In experiments on AlSb (F-43m), the Young's modulus is 83 GPa (polycrystal, 298 K). In experiments on AlSb (zincblende, F-43m), the shear modulus is 31.1 GPa (isotropic polycrystal average). RPBE predicts that wurtzite AlSb [P63mc] has an isotropic shear modulus μ (Hill approximation) of 29.72 GPa, a Young's modulus (Voigt–Reuss–Hill average) of 73.82 GPa, a C11 of 90.66 GPa, a C12 of 29.88 GPa and a C13 of 20.98 GPa.
Experiment gives HgSe (F-43m) a shear modulus of 14.8 GPa (isotropic average of measured elastic constants). PET-OMat-S (machine-learned potential) predicts that cinnabar-type mercury(II) selenide [#154] has an isotropic shear modulus μ (Hill approximation) of 8.48 GPa, a Young's modulus (Voigt–Reuss–Hill average) of 20.61 GPa, a C11 of 20.17 GPa, a C12 of 4.58 GPa, a C13 of 7.71 GPa and a C33 of 32.31 GPa.